Computed values

Q: What does PET-OMAD-S (machine-learned potential) give for Pt2TeS (Fmmm)?
A: The formation energy is -0.18 eV per atom.

Task: estimate the PET-OMAD-S (machine-learned potential) result for Cu3Rh (Pm-3m).
Answer: formation energy 0.06 eV per atom

Task: estimate the PET-MAD-S 1.6 (machine-learned potential) result for WVN (P4/nmm).
Answer: formation energy -0.42 eV per atom

Q: What does DFT (LDA) give for LaZn5 (P6/mmm)?
A: The formation energy is -0.31 eV per atom.
Measurements on it find a formation enthalpy of -188 kJ/mol (give or take 0.039, at 298 K, by solution calorimetry in tin).

Task: estimate the PET-MAD-S 1.6 (machine-learned potential) result for CdSnS2 (R3m).
Answer: formation energy -0.49 eV per atom

Task: estimate the PET-OMat-S (machine-learned potential) result for CsCl-type AlIr.
Answer: formation energy -0.95 eV per atom
Measurements on it find a formation enthalpy of -185 kJ/mol (give or take 0.018, by direct synthesis calorimetry).

Q: What does DFT (PBEsol) give for Nb2ZrCN2 (I4/mmm)?
A: The formation energy is -1.14 eV per atom.

Task: estimate the DFT (PBE) result for zincblende boron monophosphide (F-43m).
Answer: formation energy -0.43 eV per atom
Experiment gives it a formation enthalpy of -115.5 kJ/mol (cubic, 298 K).